Calculated properties

HSE06 hybrid DFT predicts that a sheet of In3GaSe4 has a computed band gap of 2.5 eV.

revPBE+D3(BJ) predicts that a (10-10)-oriented surface of hcp lanthanum [P63/mmc] (6.3 Å film) has a computed band gap of 0.0 eV. In experiments on bulk La (phase not stated), the band gap is 0 eV (a metal, no gap).

PBE0 predicts that Ge4SnSiN8 [Pm] has a computed band gap of 3.9 eV.

DFT (PBEsol) gives Sr2Mg3InAg2 [I4mm] a computed band gap of 0.0 eV.

DFT (PBEsol) gives K3Na2Cl5 [Immm] a computed band gap of 4.9 eV.

HSEsol predicts that Ga5As2Sb3 [Imm2] has a computed band gap of 0.5 eV.

DFT-LDA gives a (001) film of MgCuAl2 (about 14 Å thick, with Ge for the outermost Al) a computed band gap of 0.0 eV.

WC gives ThRu3B2 [P6/mmm] a computed band gap of 0.0 eV. In the lab, it shows a band gap of 0 eV (a metal, no gap).